Simulation summary

Task: estimate the SevenNet-0 (machine-learned potential) result for monoclinic CaYAl₂Si₂ in No. 12.
Answer: volume 21 Å³ per atom

Q: What does DFT-PBEsol give for La2Pd6Zn in P-3m1?
A: The volume is 18 Å³ per atom.

Task: estimate the DFT (r2SCAN) result for tetragonal Ti₅Au₂Al in No. 139.
Answer: volume 17 Å³ per atom

Q: What does hybrid DFT (HSE06) give for tetragonal MgAg₂GeS₄ in No. 82?
A: The volume is 23 Å³ per atom.

Q: What does DFT-PBEsol give for trigonal Na₃ScBr₆ in No. 163?
A: The volume is 30 Å³ per atom.
In experiments on it, the volume is 29.78 Å³/atom (diffraction).

Task: estimate the DFT-PBEsol result for monoclinic MnFeS₃ in No. 11.
Answer: volume 14 Å³ per atom

Task: estimate the WC result for cubic Nb₆CoRh in No. 200.
Answer: volume 16 Å³ per atom

Task: estimate the DFT (r2SCAN) result for orthorhombic Ag₂CdBr₄ in No. 42.
Answer: volume 32 Å³ per atom

Task: estimate the DFT-PBEsol result for Fe3Ni2 in Pmna.
Answer: volume 11 Å³ per atom

Q: What does PET-OMat-S (machine-learned potential) give for tetragonal TaRu₃Si₂ in No. 123?
A: The volume is 14 Å³ per atom.

Task: estimate the DFT (LDA) result for tetragonal HfCo₄Ga₃ in No. 123.
Answer: volume 12 Å³ per atom

Q: What does r2SCAN+rVV10 give for rhombohedral BaReF₆ in No. 166?
A: The volume is 15 Å³ per atom.